Computed values

Li3CuCl4(11-20) surface in R3m, 9.5 Å slab
functional: HISS
E_vac − E_VBM: 6.73 eV

ZrS2I2, Cl at the I position (Cl_I) in a sheet, 1 out of 12
functional: HSE12
E_vac − E_VBM: 6.98 eV

In3As2Sb(0 1 0) surface in Cmc21, 11.4 Å slab
functional: HISS+SOC
E_vac − E_VBM: 5.24 eV

MgZn3Te4(11-20) surface in P3m1, 8.7 Å slab
functional: LDA
E_vac − E_VBM: 5.70 eV

Ge6SiC(0 1 0) surface in Cm, 3.8 Å slab
functional: HSE06
E_vac − E_VBM: 5.22 eV

KTaN2(1 1 0) surface in I-42d, 4.1 Å slab
functional: HSE06
E_vac − E_VBM: 4.17 eV

Na4InBr5 in I4/m, (100) surface, 19.2 Å film
functional: HSE06
E_vac − E_VBM: 4.72 eV

Mg2Zn3Se4Te(11-20) surface in R3m, 4.1 Å slab
functional: HSEsol+SOC
E_vac − E_VBM: 6.45 eV

ZrSe2 in R-3m, sheet, 4 layers
functional: N12-SX
E_vac − E_VBM: 6.01 eV
observed: ZrSe2 (P-3m1): ionisation energy 6.12 eV (single crystal, (001) face, photoemission)

In2GaAl2Sb5(1 0 0) surface in I-4m2, 4.5 Å slab
functional: PBEsol+D3
E_vac − E_VBM: 4.75 eV

SrGaN(1 0 0) surface in P4/nmm, 5.7 Å slab
functional: mBEEF
E_vac − E_VBM: 3.77 eV

Ga2PAs(1 1 0) surface in Pca21, 9.6 Å slab
functional: TASK
E_vac − E_VBM: 5.04 eV